First-principles data

scandium carbodiimide (Sc2(CN2)3) in R-3c by HSE06 -> theoretical smallest valence-to-conduction band separation at the same k-point 4.71 eV
Li2SrZr2N4 in R-3m, temperature: 300, bands: hse06, carriers: electrons, doping: 19 by strained cells' stresses (r2SCAN) -> input longitudinal modulus for the AMSET calculation 310 GPa
(211)-oriented NO3TaTi surface in P2_1/c by r2SCAN -> surface formation energy 1.30 J/m²
Be3CdSe4 in P-43m by r2SCAN -> mean atomic volume 19.9 A^3/atom
KNaCu6S4 in P-3m1 by an optimally tuned hybrid with spin-orbit coupling -> theoretical band gap 2.42 eV
NbS4Te in Cmc2_1 by r2SCAN -> second-highest principal plasma energy divided by the highest 0.89, solar absorptance of a flat surface 63 %, luminous transmittance in daylight (10 nm film) 47 %, plasmonic FOM (−Re ε/Im ε) at 633 nm 0.00, reflectance at 633 nm 38 %, reflectance difference between polarizations at 633 nm 22 points
Cd2Re2O7 in Fd-3m, gap: HSE06, wavelength: 248, period: 100, width: 30, height: 150 by r2SCAN, with independent particles -> index of refraction of the film at 248 nm 1.85, film k at 248 nm 1.33
(10-10)-oriented RhRu3Sc3Sn surface in R-3m by r2SCAN -> work function φ 3.98 eV
Ga4GeSiTe2 in I-42m by r2SCAN+rVV10 -> density ρ 5.11 g/cc, E_compound − E_competing phases 25 meV per atom, cohesive energy 3.44 eV per atom
Cd3Na2O6Sn in Fddd by r2SCAN -> shear elastic modulus 56 GPa, Young's modulus 144 GPa
(310)-oriented CuTa3 surface in Pm-3n by r2SCAN -> surface formation energy 2.66 J/m²
O6Ra2TiZr in Fm-3m by G0W0 with spin-orbit coupling -> theoretical band gap 4.03 eV
Sr6GeN2Se in Pmn21, (001) surface by r2SCAN -> surface formation energy 0.65 J/m²
AlPRu2 in P2_1 by r2SCAN -> density ρ 8.04 g/cc, E_compound − E_competing phases 67 meV per atom, cohesive energy 5.51 eV per atom
vanadium monoselenide (VSe) in P6_3/mmc by r2SCAN -> noncollinear (NCL) energy gain ΔE vs. the lowest collinear (CL) state 0.0 meV per magnetic atom, noncollinear stabilization energy with the crystal structure held fixed 7.4 meV per magnetic atom, stabilisation energy of non-coplanar magnetic order with respect to the lowest-energy planar or collinear order 0.0 meV per magnetic atom, energy gain ΔE of the lowest spin order identified, collinear or noncollinear, vs. the candidate's own order 0.0 meV per magnetic atom, net moment per magnetic atom from an unconstrained noncollinear calculation 0.00 μB, magnetisation with non-collinear order allowed 0.00 T
GeLi3MgP3 in Cc by r2SCANh -> theoretical band gap 2.02 eV
Ca3NdO4 in R-3m by r2SCAN, from the optical spectrum -> intraband plasma frequency 3.44 eV
tin selenohypodiphosphate (Sn2P2Se6) in R-3, temperature: 600, bands: hse06, carriers: holes, doping: 19 by phonons at Γ and the response to a field (r2SCAN+rVV10) -> AMSET input static dielectric constant ε0 26.3, effective polar-optical-phonon (POP) energy 17 meV
delafossite CuInO2 in R-3m by HSE06 -> maximum phonon frequency ω_max at Γ (HSE06, no NAC) 675 cm⁻¹, maximum IR mode intensity calculated with HSE06 1107 km/mol per formula unit, total IR intensity per unit volume (HSE06) 32.20 km/mol per Å³, HSE06 IR intensity ratio I_max/ΣI 63 %, HSE06 frequency of the most intense IR mode 373 cm⁻¹; vs experimental value: highest zone-centre phonon = 678 cm⁻¹ (3-layer polytype, powder, Raman)
RaLaGaTiO6 in R3 by r2SCANh -> total magnetic moment per atom 0.00 μ_B/atom
BaCuO2 in Cmcm by r2SCAN+U -> mean atomic volume 16.5 A^3/atom
Se2Ta3 in I4/mmm by r2SCAN+rVV10 -> E_form -0.59 eV per atom
(210)-oriented BePRu surface in Pnma by PBEsol -> surface formation energy 0.50 J/m²
Cd2HgSb4Zn in P2_1, temperature: 300 by r2SCAN -> lattice thermal conductivity along the most conductive direction at 300 K (BTE, r2SCAN) 0.34 W/(m K), mean κ_lat at 300 K with no phonon–isotope scattering (r2SCAN phonon BTE) 0.33 W/(m K), τ_4ph⁻¹/τ_tot⁻¹ for heat-carrying modes (r2SCAN-BTE, T = 300 K) 28.3 %, MFP below which phonons contribute 50% of κ_lat at 300 K (r²SCAN, BTE) 11.0 nm, lattice thermal conductivity along the a axis at 300 K from the Boltzmann transport equation with r2SCAN 0.34 W/(m K), lattice contribution to the thermal conductivity along b at 300 K (Boltzmann transport, r2SCAN meta-GGA) 0.33 W/(m K)